First-principles data

Within DFT-PBEsol, tetragonal Cu1 Fe2 Ni9 (#123) is found to have a net spin moment of 0.92 μ_B/atom. monoclinic C14H24N2NiO15P4 (#15) (at 1.5 GPa) was studied in DFT-r2SCAN, where its net spin moment equals 0.03 μ_B/atom. orthorhombic F6 N1 O2 Pt1 (#65) (at 8 GPa) was studied in HSE06+D3(BJ), where its net spin moment equals 0.10 μ_B/atom. tetragonal Co11 Ni1 Ru2 Zn2 (#139) (-2% (001) biaxial strain) was studied in SOGGA11, where its net spin moment equals 0.56 μ_B/atom. Within MS1, tetragonal Fe5 Ga1 (#123) is found to have a net spin moment of 2.03 μ_B/atom. monoclinic F4 Ge1 Ni1 (#15) (at 3 GPa) was studied in BEEF-vdW, where its net spin moment equals 0.33 μ_B/atom. Within DFT-HSE06, rhombohedral Br6 K1 Mo1 (#166) (remark: doubtful: it relaxed to a cell whose proportions differ from the given one's by over 8%) is found to have a net spin moment of 0.12 μ_B/atom. fcc NpH2 (biaxially strained by +2.4% in the (001) plane, cell otherwise fixed) was studied in rVV10 (remark: not the ground state), where its net spin moment equals 1.34 μ_B/atom. Within DFT-PBEsol, LiZrCoSi (P-43m) is found to have a net spin moment of 0.08 μ_B/atom. tetragonal In1 Ni2 Np2 (#127) (+1.2% strain applied along the [110] axis) was studied in DFT-PBEsol (remark: not the ground state), where its net spin moment equals 1.41 μ_B/atom. Co2Ir3Al4 (Pmmm) (on the lattice of Co2Cu3Al4) was studied in DFT-r2SCAN, where its net spin moment equals 0.45 μ_B/atom. Within r²SCAN+SOC, tetragonal Ca1 Cr1 O2 (#123) (remark: not the ground state) is found to have a net spin moment of 0.86 μ_B/atom. Within MS-B86bl, C15 ZrFe2 (Fd-3m) is found to have a net spin moment of 1.09 μ_B/atom. Measurements on it find a net moment of 1.05 μB/atom (at 4.2 K). Mn3Fe3Co2Ni2 (P4mm) was studied in BEEF-vdW (remark: doubtful), where its net spin moment equals 1.15 μ_B/atom. Cr3GaTiSe8 (R3m) (spins parallel) was studied in DFT-r2SCAN, where its net spin moment equals 0.69 μ_B/atom. tetragonal Co1 Ir2 Ni13 (#123) was studied in vdW-DF2, where its net spin moment equals 0.48 μ_B/atom.